First-principles data

Experimentally, CaRuO3 (Pnma) has a volume of 11.29 Å³/atom (diffraction). post-perovskite CaRuO₃ was studied in PBEsol, where its cell volume per atom equals 10.9 A^3/atom.

TeMoSe₆ (P4/mmm, no. 123) (at 5 GPa) was studied in PBEsol, where its cell volume per atom equals 31.0 A^3/atom.

When GdN (Fm-3m) at ambient pressure is measured, the volume is 15.62 Å³/atom (diffraction). Within SevenNet-l3i5 (machine-learned potential), GdN (Fm3̄m, no. 225) (at 8 GPa) is found to have a cell volume per atom of 14.8 A^3/atom.

GeAsO₃ (Fm3̄m, no. 225) was studied in AM05, where its cell volume per atom equals 11.5 A^3/atom.

Sc2AuSn (F-43m) was studied in PET-MAD-S 1.6 (machine-learned potential), where its cell volume per atom equals 20.9 A^3/atom.

In2GaAlN4 (Pm) (+2% biaxial strain in the (010) plane) was studied in MACE-MPA-0 (machine-learned potential), where its cell volume per atom equals 13.8 A^3/atom.

LiPt2CuO6 (R32) was studied in MACE-MPA-0 (machine-learned potential), where its cell volume per atom equals 10.5 A^3/atom.

Zr₃SiO₈ (R3̄m, no. 166) was studied in PET-OMat-S+D3(BJ) (machine-learned potential), where its cell volume per atom equals 10.5 A^3/atom.